Simulation summary

We ran PBE+D3(BJ) on rock-salt CsCl (Fm-3m) (at 2 GPa) and found that its volume per atom is 37.9 Å3/atom. In the lab, CsCl (Fm-3m) at ambient pressure shows a volume of 43.24 Å³/atom (diffraction).
When Al1 As3 B1 Ga1 (No. 156) (+1.6% biaxial strain in the (0001) plane) is calculated with SevenNet-0 (machine-learned potential) (remark: without LO-TO splitting), the top zone-centre optical mode is 538 cm^-1.
When ordered ZnSn0.5Ge0.5N2 (No. 7) is calculated with HSE06@PBE, the computed Eg is 2.08 eV.
When orthorhombic Ag3Sn (+4.5% biaxial strain in the (010) plane) is calculated with PET-MAD-S 1.6 (machine-learned potential), the strain-induced change in total energy is 20.09 meV/atom and the average in-plane stress (tensile positive) is 3.670 GPa.
We ran GGA-PBE on rhombohedral LaGaO3 (R-3c) (started as R3c) and found that its ΔHf is -2.64 eV atom⁻¹.
When MoSSe (P-6m2) (at 3 GPa) is calculated with GFN1-xTB (tight binding) (remark: doubtful: it relaxed to a cell whose proportions differ from the given one's by over 8%; without LO-TO splitting), the top zone-centre optical mode is 400 cm^-1. Experimentally, MoSSe (Janus 2H-type monolayer, P3m1) has a highest zone-centre phonon of 441 cm⁻¹ (monolayer, 298 K, Raman).
We ran GFN1-xTB (tight binding) on ordered AlP0.2As0.8 (No. 82) (-3% biaxial strain in the (001) plane) and found that its strain-induced change in total energy is 11.19 meV/atom and its average in-plane stress (tensile positive) is -2.905 GPa.
When zinc-blende CdS (-0.75% biaxial strain in the (111) plane) is calculated with GW (G0W0 from PBE), the computed Eg^dir is 1.928 eV. In experiments on unstrained CdS (sphalerite, F-43m), the band gap is 2.42 eV (298 K).
When ordered Cd0.5Hg0.5Se0.5Te0.5 (No. 160) (+1% biaxial strain in the (0001) plane) is calculated with GGA-PBE, the unit-cell edge length a is 4.599 Å, the lattice parameter c is 22.10 Å, the density is 6.393 g/cm3, the mean nearest-neighbor separation is 2.762 Å, the d_min(Se–first shell) is 2.722 Å and the longest Se bond length in the first coordination shell is 2.759 Å.
We ran GGA-PBE on ordered MnP0.5As0.5 (No. 26) (-1.5% biaxial strain in the (001) plane) and found that its longest As bond length in the first coordination shell is 2.428 Å and its lattice strain perpendicular to the (001) planes is 1.067 %.
We ran DFT-LDA on In2AlAs3 (I-4m2) and found that its orientationally averaged effective hole mass (harmonic average) is 0.062 m_e.
We ran WC on C1 Mo1 W1 (No. 156) (-4.5% uniaxial strain along [1-100]) and found that its mean density of states in a window of roughly ±0.2 eV centred on EF is 0.505 states/eV per atom, its average Fermi velocity is 6.490 10⁵ m/s, its strain-induced change in total energy is 34.34 meV/atom and its tension-positive uniaxial stress is -18.56 GPa.
When CsCl-type CsI (Pm-3m) is calculated with PET-OMat-S (machine-learned potential) (remark: without LO-TO splitting), the top zone-centre optical mode is 45 cm^-1. Experimentally, CsI (Pm-3m) has a highest zone-centre phonon of 63.71 cm⁻¹ (measured phonon dispersion).
When Ga1 In2 N3 (No. 63) is calculated with HSE06 hybrid DFT, the computed Eg is 1.23 eV.
We ran r2SCAN meta-GGA on Ba1 Cd4 La1 (No. 216) and found that its mean density of states in a window of roughly ±0.2 eV centred on EF is 0.623 states/eV per atom.
We ran PET-MAD-S 1.6 (machine-learned potential) on Mg5STe4 (R3m) and found that its ΔHf is -1.16 eV atom⁻¹.